ScGa2AlN4 (space group Cmmm), +3% biaxial strain in the (010) plane by mBEEF => cell volume per atom 10.0 Å3/atom
hexagonal magnesium diboride by WC => cell volume per atom 9.7 Å3/atom [measured: volume = 9.68 Å³/atom (diffraction)]
trigonal SrGe2Te3 (space group P-3m1, no. 164) by SCAN => cell volume per atom 29.9 Å3/atom
rhombohedral ordered Ga0.6Al0.4P0.8Sb0.2 (space group R3m, no. 160) by MACE-MPA-0 (machine-learned potential) => cell volume per atom 22.3 Å3/atom